{"compound": "C6H12N3OP", "space_group": "R3m, no. 160", "method": "HSE06+D3", "calculated VBM–CBM gap [eV]": 5.44}
{"compound": "LiNbO3-type ZnGeO3", "space_group": "R3c", "system": "at 3 GPa", "method": "TPSSh", "calculated VBM–CBM gap [eV]": 3.11}
{"compound": "C4Cl3CoO4Ge", "space_group": "R3, no. 146", "system": "at 2 GPa", "method": "DD-RSH-CAM", "calculated VBM–CBM gap [eV]": 6.79}
{"compound": "Sr3BiO6", "space_group": "R-3, no. 148", "method": "PBEsol", "calculated VBM–CBM gap [eV]": 0.00}
{"compound": "Ga2AlN3", "space_group": "P3m1, no. 156", "system": "+1% biaxial strain in the (0001) plane", "method": "GW (G0W0@HSE06)", "calculated VBM–CBM gap [eV]": 4.32, "lab value": "Ga2AlN3 (alloy, P63mc): band gap = 4.09 eV (film, photoluminescence peak)"}
{"compound": "Pd2CuIn", "space_group": "P4/mmm, no. 123", "method": "PBEsol+DMFT", "calculated VBM–CBM gap [eV]": 0.00}
{"compound": "CoNiFeCu", "space_group": "Pmm2, no. 25", "system": "+1.5% biaxial strain in the (001) plane", "method": "r²SCAN", "calculated VBM–CBM gap [eV]": 0.00}
{"compound": "ScZr2Au3Al3", "space_group": "Amm2, no. 38", "system": "+2% biaxial strain in the (001) plane, other dimensions held", "method": "r2SCAN-L", "calculated VBM–CBM gap [eV]": 0.00}
{"compound": "Ba2GaNbO6", "space_group": "Fm-3m, no. 225", "method": "r²SCAN", "calculated VBM–CBM gap [eV]": 3.74}
{"compound": "MnV5Cr2", "space_group": "I4/mmm, no. 139", "method": "LDA", "calculated VBM–CBM gap [eV]": 0.00}
{"compound": "ScMnCl5", "space_group": "C2/c, no. 15", "system": "spins parallel", "method": "HSE06", "calculated VBM–CBM gap [eV]": 4.37}
{"compound": "FePt6Ni", "space_group": "P4/mmm, no. 123", "system": "+1% biaxial strain in the (001) plane", "method": "r²SCAN", "calculated VBM–CBM gap [eV]": 0.00}
{"compound": "Ta2O5", "space_group": "Pmmn, no. 59", "system": "-0.5% uniaxial strain along [100]", "method": "EV93", "calculated VBM–CBM gap [eV]": 2.51, "lab value": "Ta2O5 (phase not stated): band gap = 4.0 eV (n-type)"}
{"compound": "Cd5Zn2S6Se", "space_group": "R3m, no. 160", "method": "r2SCAN+D3(BJ)", "calculated VBM–CBM gap [eV]": 1.58}
{"compound": "La2STeH2", "space_group": "P-3m1, no. 164", "system": "+1% uniaxial strain along [1-100]", "method": "r²SCAN", "calculated VBM–CBM gap [eV]": 2.08}
{"compound": "Cu3AgHf2S4Se2", "space_group": "P1, no. 1", "method": "r²SCAN", "calculated VBM–CBM gap [eV]": 0.97}
{"compound": "FeCoSi", "space_group": "Pnma, no. 62", "system": "+2.4% biaxial strain in the (010) plane", "method": "HSE06", "calculated VBM–CBM gap [eV]": 0.00}
{"compound": "rock-salt VN", "system": "at 12 GPa", "method": "LDA", "calculated VBM–CBM gap [eV]": 0.00, "lab value": "VN (NaCl type, Fm-3m) at ambient pressure: band gap = 0 eV (a metal, no gap)"}
{"compound": "B4P3As", "space_group": "P3m1, no. 156", "method": "evGW0@r2SCAN", "calculated VBM–CBM gap [eV]": 1.68}
{"compound": "Pb2SnZnS4", "space_group": "Pm, no. 6", "system": "at 8 GPa", "method": "r2SCANh", "calculated VBM–CBM gap [eV]": 1.07}
{"compound": "A15 Ta3Au", "space_group": "Pm-3n", "system": "-3% biaxial strain in the (111) plane", "method": "PBEsol", "calculated VBM–CBM gap [eV]": 0.00, "lab value": "unstrained Ta3Au (A15, Pm-3n): band gap = 0 eV (a metal, no gap)"}
{"compound": "Cu2BiScSe4", "space_group": "Amm2, no. 38", "method": "ωB97X", "calculated VBM–CBM gap [eV]": 5.18}
{"compound": "NbMo3S2Se6", "space_group": "P3m1", "method": "HSE06+D3(BJ)", "calculated VBM–CBM gap [eV]": 0.00}
{"compound": "AsS", "space_group": "C2/c, no. 15", "system": "at 3 GPa", "method": "rev-vdW-DF2", "calculated VBM–CBM gap [eV]": 0.95, "lab value": "AsS (realgar, P21/c) at ambient pressure: band gap = 2.5 eV"}
{"compound": "Ga2Se2Te", "space_group": "I41md", "system": "-1.5% biaxial strain in the (001) plane", "method": "r2SCANh", "calculated VBM–CBM gap [eV]": 2.62}
{"compound": "MgCu8", "space_group": "I4/mmm, no. 139", "method": "HSE06", "calculated VBM–CBM gap [eV]": 0.00}
{"compound": "Ta2MoPt", "space_group": "P4/mmm", "method": "GAM", "calculated VBM–CBM gap [eV]": 0.00}
{"compound": "C54 RuAl2", "system": "+2.4% uniaxial strain along [010]", "method": "TPSS", "remark": "doubtful: the gap is so narrow that the bands may be crossed or inverted", "calculated VBM–CBM gap [eV]": 0.10, "lab value": "unstrained RuAl2 (Fddd): band gap = 0.3 eV (polycrystal, 95% dense, Arrhenius fit of resistivity above 500 K)"}
{"compound": "Hf7P3", "space_group": "P63mc, no. 186", "method": "MS-PBEl", "calculated VBM–CBM gap [eV]": 0.00}
{"compound": "La2Cu2AlInGa4", "space_group": "Pmm2", "system": "-1.5% biaxial strain in the (100) plane", "method": "WC+SOC", "calculated VBM–CBM gap [eV]": 0.00}
{"compound": "BaAl2Mn2O8", "space_group": "P-3", "method": "PBEsol", "calculated VBM–CBM gap [eV]": 0.00}
{"compound": "Tl2YBiS4", "space_group": "P2/m", "system": "P2/m order with 46% unlike pairs", "method": "HSE06", "calculated VBM–CBM gap [eV]": 1.26}